With DFT-HSE06, we obtain for La₄Ga₂SiGe₅ (C2) a N(E) within ~0.4 eV of EF of 0.330 states/eV per atom.
Calculations on CdHgSe₂ (P4/mmm) with PBEsol+D3(BJ) yield a N(E) within ~0.4 eV of EF of 0.307 states/eV per atom and a highest Gamma-point phonon wavenumber of the calculated cell of 180.6 cm-1.
With r2SCAN+rVV10, we obtain for Nb₂PtCu (C2/m) a N(E) within ~0.4 eV of EF of 0.663 states/eV per atom.
Calculations on Ti₄MoWAl₆ (C2/m) (uniaxial strain ∥ [010]: -0.8%) with DFT-PBEsol yield a N(E) within ~0.4 eV of EF of 0.620 states/eV per atom, a strain energy of 0.557 meV per atom and an applied uniaxial stress (σ > 0 for tension) of -1.133 GPa.
Calculations on ZrCuNi₃Ga (R3m) with DFT-PBEsol yield a N(E) within ~0.4 eV of EF of 0.715 states/eV per atom, a Voigt–Reuss–Hill shear modulus of 59.93 GPa, an isotropic Young's modulus in the Voigt–Reuss–Hill (VRH) scheme of 161.8 GPa, a highest Gamma-point phonon wavenumber of the calculated cell of 383.4 cm-1, a Poisson's ratio (Voigt–Reuss–Hill average) of 0.350 and an isotropic aggregate VP of 5.474 km s⁻¹.
With DFT-r2SCAN, we obtain for Sc₂HfInC (P4/mmm) a N(E) within ~0.4 eV of EF of 0.393 states/eV per atom.
Calculations on TaNbPt₂Pd₈ (C2/m) with r2SCAN+SOC yield a N(E) within ~0.4 eV of EF of 0.602 states/eV per atom.
Calculations on dicobalt boride (I4/mcm) with r2SCAN+rVV10 yield a N(E) within ~0.4 eV of EF of 0.649 states/eV per atom, a spin polarisation of the electronic states near the Fermi level of -59.93 % and a highest spin magnetic moment among all atomic sites of 1.431 μ_B. In the lab, it shows an ordered moment of 0.764 μB (for Co, saturation magnetization).
With AM05, we obtain for YCuTe2O8 (P-1) (on the lattice of YCuW2O8) a N(E) within ~0.4 eV of EF of 0.216 states/eV per atom.
Calculations on MnZn4 (Im-3m) with TPSS (remark: not the ground state) yield a N(E) within ~0.4 eV of EF of 0.680 states/eV per atom and a highest spin magnetic moment among all atomic sites of 2.988 μ_B.
With optB88-vdW, we obtain for NbGeSe (P4/nmm) (remark: doubtful: the cells may differ in a second way, such as a distortion that only some of them made, so their differences needn't come from the stated change) a N(E) within ~0.4 eV of EF of 0.548 states/eV per atom.
With DFT-HSE06, we obtain for G-phase MnAl₁₂ a N(E) within ~0.4 eV of EF of 0.213 states/eV per atom.
Calculations on Ag₂GeS₃ (Imm2) with optB86b-vdW yield a N(E) within ~0.4 eV of EF of 0.111 states/eV per atom.
Calculations on Nb3Bi (Pm-3n) with DFT-HSE06 yield a N(E) within ~0.4 eV of EF of 0.381 states/eV per atom and a highest Gamma-point phonon wavenumber of the calculated cell of 220.0 cm-1.
With DFT-PBEsol, we obtain for SiGe₂P₄ (Fd3̄m) a N(E) within ~0.4 eV of EF of 0.480 states/eV per atom, a highest Gamma-point phonon wavenumber of the calculated cell of 396.5 cm-1 and a ΔH_mix relative to Ge₃P₄ (Fd3̄m) and Si₃P₄ (Fd3̄m) of 44.52 meV per atom.
Calculations on W₂Ti₂Ge₃Si₅ (P4mm) with HSEsol yield a N(E) within ~0.4 eV of EF of 0.263 states/eV per atom.
Calculations on MgMnPt₂ (Pmmm) with PBEsol+SOC yield a N(E) within ~0.4 eV of EF of 0.386 states/eV per atom, a highest spin magnetic moment among all atomic sites of 3.813 μ_B and a largest absolute orbital contribution to an atom's magnetic moment of 0.030 μ_B.
Calculations on HfTi5N6 (P-6m2) with DFT-PBEsol yield a N(E) within ~0.4 eV of EF of 0.357 states/eV per atom, a Voigt–Reuss–Hill shear modulus of 153.5 GPa, an isotropic Young's modulus in the Voigt–Reuss–Hill (VRH) scheme of 391.1 GPa, a C11 of 558.2 GPa, a C12 of 159.9 GPa and a C13 of 132.0 GPa.
With revTPSS, we obtain for La₄AuAl (P4/mmm) a N(E) within ~0.4 eV of EF of 1.136 states/eV per atom.
With DFT-r2SCAN, we obtain for Pt₂NiPdSi₂ (P4̄m2) a N(E) within ~0.4 eV of EF of 0.171 states/eV per atom, a highest Gamma-point phonon wavenumber of the calculated cell of 462.5 cm-1 and a ΔH_mix relative to PtNiSi (P4/nmm) and PtPdSi (P4/nmm) of 21.18 meV per atom.
Calculations on Mg2Cu3PtZn6 (Imm2) with DFT-r2SCAN yield a N(E) within ~0.4 eV of EF of 0.327 states/eV per atom and a highest Gamma-point phonon wavenumber of the calculated cell of 308.0 cm-1.
With TM, we obtain for ZrCuSn (P-6m2) a N(E) within ~0.4 eV of EF of 0.415 states/eV per atom.
Calculations on MnPd3 (R-3m) with DFT-HSE06 yield a N(E) within ~0.4 eV of EF of 0.523 states/eV per atom, a spin polarisation of the electronic states near the Fermi level of -46.75 % and a highest spin magnetic moment among all atomic sites of 4.470 μ_B. Measurements on MnPd3 (long-period Cu3Au-type superlattice, I4/mmm) find an ordered moment of 4.1 μB (powder, for Mn, neutron diffraction).
With BEEF-vdW, we obtain for Hf2ZrTa3Cu2 (I4mm) a N(E) within ~0.4 eV of EF of 0.996 states/eV per atom and a ΔH_mix relative to HfZr₂Cu (P4/mmm) and HfTa₂Cu (P4/mmm) of 32.21 meV per atom.